DFT results

When Sc$_{4}$InN$_{5}$ (space group I4/mmm) is calculated with PBEsol, the elastic constant C$_{44}$ is 146.3 GPa, the Voigt-Reuss-Hill Poisson ratio ν$_{VRH}$ is 0.216, the polycrystalline P-wave velocity is 8.673 km s⁻¹, the polycrystalline transverse sound velocity is 5.221 km s⁻¹ and the Θ$_{D}$ (elastic) is 761.8 K.
When Cd$_{3}$ZnTe$_{4}$ (space group Cm) is calculated with SevenNet-l3i5+D3(BJ) (machine-learned potential), the enthalpy of formation is -0.36 eV atom⁻¹.
When a (11-20) film of HfB$_{2}$ (thickness ≈ 8 Å, Lu substituted for the outermost Hf) is calculated with rev-vdW-DF2, the DOS within ~0.2 eV of E$_{F}$ is 0.338 states/eV per atom.
When the (010) surface plane of CSi$_{2}$N$_{4}$ (space group P2$_{1}$/m) (film 5.5 angstroms in thickness) is calculated with HSE06@PBE, the ionization potential (IP) is 6.95 eV.
When the (0001) surface plane of hexagonal GeO$_{2}$ (film 5.7 angstroms in thickness) is calculated with PBE+D3(BJ) (remark: doubtful: it includes the strain energy of another functional's geometry), the E$_{surf}$ is 1.76 J/m2.
We ran GFN1-xTB (tight binding) on the neutral C vacancy (VC) (site 5 of 5) in SnSi$_{4}$C$_{5}$ (space group R3m) (30-atom simulation cell) (remark: doubtful) and found that its theoretical widest band gap in the vicinity of the Fermi level is 0.783 eV.
When the (11$\bar{2}$0) surface plane of La$_{2}$AgCuSi$_{2}$ (space group P$\bar{6}$m2) (film 4.2 angstroms in thickness) is calculated with RPBE (remark: doubtful: it includes the strain energy of another functional's geometry), the E$_{surf}$ is 1.03 J/m2.
When C-site B (BC) (next to 3 Si and 1 Sn) in Sn$_{2}$Si$_{3}$C$_{4}$Ge (space group P3m1) (1 in every 16 substituted) is calculated with PBEsol (remark: doubtful: it includes the strain energy of another functional's geometry), the energy of substitution is -1.28 eV.
When Cl substituting for C in Zr2CN (space group R-3m) (1 in 8) is calculated with r2SCAN, the DOS within ~0.4 eV of E$_{F}$ is 0.259 states/eV per atom.
When the (110) surface plane of MoOS (space group F$\bar{4}$3m) (film 7.8 angstroms in thickness) is calculated with PBE, the E$_{surf}$ is -0.62 J/m2.
When CsKRb$_{2}$I$_{2}$Br$_{2}$ (space group I$\bar{4}$m2) is calculated with PET-OMat-S+D3(BJ) (machine-learned potential), the polycrystalline transverse sound velocity is 1.277 km s⁻¹ and the Θ$_{D}$ (elastic) is 118.1 K.
As measured, GaTe0.5Se0.5 (alloy, monoclinic, C2/m) has a band gap of 1.8 eV (nanostructure, photoluminescence). We ran PBE+D3(BJ) on a sheet of Ga$_{2}$TeSe (space group P3m1) (2L) and found that its theoretical band gap is 1.01 eV.